Simulation summary

At the HSE06 hybrid DFT level, rhombohedral RbK2Cu3P2 (No. 166) shows an elastic stiffness constant C33 of 51.22 GPa, an elastic stiffness constant C44 of 17.29 GPa, a Poisson's ratio (Hill) of 0.288, a vL (polycrystal) of 3.545 km s⁻¹, a transverse elastic wave velocity in the polycrystal of 1.933 km s⁻¹ and a ΘD (elastic) of 221.1 K. According to PBEsol+DMFT, triclinic Cd2NiC10N4O8H14Cl4 (No. 2) has a largest persistent d-electron local moment in the paramagnet of 1.851 μ_B and a max. d-shell μ_inst of 1.895 μ_B. At the HSE06+D3(BJ) level, monoclinic C3H6N6O5 (No. 14) (remark: doubtful) shows a hole conductivity effective mass (directional harmonic mean) of 5.958 mₑ. At the SCAN level, tetragonal Pb4S2SeTe (No. 121) shows an effective mass of electrons of 0.40 mₑ. According to PET-MAD-S 1.6 (machine-learned potential), tetragonal CuGaCl4 (No. 82) has a Voigt–Reuss–Hill shear modulus of 7.20 GPa, a VRH Young's modulus of 17.81 GPa, an elastic stiffness constant C11 of 15.81 GPa, an elastic stiffness constant C12 of 4.57 GPa, an elastic stiffness constant C13 of 12.10 GPa and an elastic stiffness constant C33 of 25.11 GPa. At the HISS level, Co4ZnGa3 (P4/mmm) shows an incompressibility of 209 GPa. According to vdW-DF2, tetragonal Pt4CuZn3 (No. 139) (remark: doubtful: it includes the strain energy of another functional's geometry) has an E_f of -0.46 eV per atom. At the DFT (PBEsol) level, hexagonal CdAuSb (No. 186) shows a density ρ of 10.33 g/cm³, a mean NN distance of 2.821 angstrom, a cell length a of 4.472 angstrom, a unit-cell parameter c of 8.001 angstrom and an average Cd-site bond length (3 nearest neighbors) of 2.817 angstrom. At the SG4 level, monoclinic PdCo2AsTe (No. 11) shows a cell volume per atom of 15.9 Å^3/atom. At the HSEsol level, trigonal Nb2MoSe2Te4 (No. 156) shows a computed electronic band gap of 0.00 eV. According to DFT (PBEsol), HAlSeO5 (C2/c) (on the lattice of HAlSO5) (remark: doubtful) has a hole conductivity effective mass (directional harmonic mean) of 2.830 mₑ. At the HSE06 hybrid DFT level, tetragonal MgCu2GeSe4 (No. 82) shows a computed Eg^dir of 1.467 eV and a median photon energy of the optical transitions of 5.751 eV. At the DFT (PBEsol) level, anti-CdCl2-type Cs2O (No. 166) ((0001)-plane biaxial strain: +3%) (remark: without LO-TO splitting) shows a highest phonon wavenumber at q = 0 (without LO–TO splitting) of 265 1/cm. According to PBEsol+D3(BJ), orthorhombic GaAlS3 (No. 36) ((010)-plane biaxial strain: -0.75%) has a computed electronic band gap of 2.58 eV. At the Stillinger-Weber (force field) level, rhombohedral Hg3Zn4Te7 (No. 160) (43% unlike-species pairs, R3m ordering) shows an elastic stiffness constant C44 of 14.24 GPa, a Poisson's ratio (Hill) of 0.339, a vL (polycrystal) of 3.248 km s⁻¹, a transverse elastic wave velocity in the polycrystal of 1.604 km s⁻¹ and a ΘD (elastic) of 171.6 K. At the r2SCAN meta-GGA level, hexagonal Mo3Ru2Ni (No. 187) shows an elastic stiffness constant C33 of 483.9 GPa, an elastic stiffness constant C44 of 104.8 GPa, a Poisson's ratio (Hill) of 0.333, a vL (polycrystal) of 6.193 km s⁻¹, a transverse elastic wave velocity in the polycrystal of 3.099 km s⁻¹ and a ΘD (elastic) of 428.4 K. According to DFT (PBEsol), monoclinic InAl3As2P2 (No. 6) has an E_f of -0.41 eV per atom. At the HSE06 hybrid DFT level, monoclinic CaNaAuGeS4 (No. 5) ((010)-plane biaxial strain: -1.5%) shows a cell volume per atom of 23.4 Å^3/atom. At the DFT (PBEsol) level, monoclinic La7YO12 (No. 6) (at 12 GPa) shows a median photon energy of the optical transitions of 8.417 eV. At the HSE06+D3 level, monoclinic N (No. 4) shows a computed electronic band gap of 9.41 eV. In experiments on N2 (Pa-3), the optical gap is 8.5 eV (film, 6 K, VUV absorption). According to MACE-MPA-0 (machine-learned potential), Ag2Cr2SnS6 (C2/c) has a cell volume per atom of 22.6 Å^3/atom. According to evGW0@PBEsol, trigonal HfSn2PtS8 (No. 156) (under biaxial strain of +3.6% in the (0001) plane, other dimensions fixed) has an energy at which optical absorption first reaches 10 per micrometre of 2.220 eV, a reflectivity R(λ = 589 nm) of 30.82 %, a refractive index at 589 nm of 3.480, an optical extinction coefficient at a wavelength of 589 nm of 0.231, a refractive index at 193 nm of 2.495 and an optical extinction coefficient at a wavelength of 193 nm of 1.835. At the DFT (PBEsol) level, monoclinic Na4Cd4P2BiSb (No. 6) shows a cell length a of 8.146 angstrom, a b of 4.723 angstrom, a unit-cell parameter c of 8.175 angstrom, a density ρ of 5.233 g/cm³, a mean NN distance of 2.787 angstrom and an angle β between the conventional lattice vectors a and c of 109.5 deg. According to EAM (force field), tetragonal TaPt2Ni (No. 119) has a cell volume per atom of 14.5 Å^3/atom. At the GW (G₀W₀@r2SCAN) level, trigonal InScB2N4 (No. 156) shows an energy at which optical absorption first reaches 10 per micrometre of 3.896 eV, a reflectivity R(λ = 589 nm) of 20.44 %, a refractive index at 589 nm of 2.650, an optical extinction coefficient at a wavelength of 589 nm of 0.004, a refractive index at 193 nm of 2.569 and an optical extinction coefficient at a wavelength of 193 nm of 1.128. At the HSE06 hybrid DFT level, hexagonal MgZrTe2 (No. 194) (at 2 GPa) shows a cell length a of 3.996 angstrom, a unit-cell parameter c of 14.03 angstrom, a density ρ of 6.348 g/cm³, a mean NN distance of 2.887 angstrom, a smallest first-neighbour distance of zirconium of 2.920 angstrom and a d_max from Zr to its first coordination shell of 2.920 angstrom. At the r2SCAN meta-GGA level, Rb2Au6SnGe (R3m) (remark: doubtful: two programs disagree under PBEsol) shows a refractive index at 193 nm of 1.175. At the DFT (PBEsol) level, hexagonal KBaMo6Se6 (No. 174) shows an E_f of -0.80 eV per atom. At the PET-OMat-S+D3(BJ) (machine-learned potential) level, rhombohedral CH6BF4N3 (No. 160) (at 6 GPa) shows a cell volume per atom of 7.4 Å^3/atom. As measured, CH6BF4N3 (R3m) at ambient pressure has a volume of 9.73 Å³/atom (diffraction). According to PBE0, orthorhombic BaGa4O7 (No. 31) has an energy at which optical absorption first reaches 10 per micrometre of 5.862 eV, a reflectivity R(λ = 589 nm) of 7.078 %, a refractive index at 589 nm of 1.725, an optical extinction coefficient at a wavelength of 589 nm of 0.000, a refractive index at 193 nm of 1.993 and an optical extinction coefficient at a wavelength of 193 nm of 0.217. According to r2SCAN meta-GGA, Sr2SnO4 (Fddd) has a cell volume per atom of 17.7 Å^3/atom. At the HSE06 hybrid DFT level, monoclinic C3H6MoN2O6 (No. 11) (remark: doubtful: it includes the strain energy of another functional's geometry) shows an E_f of -0.51 eV per atom.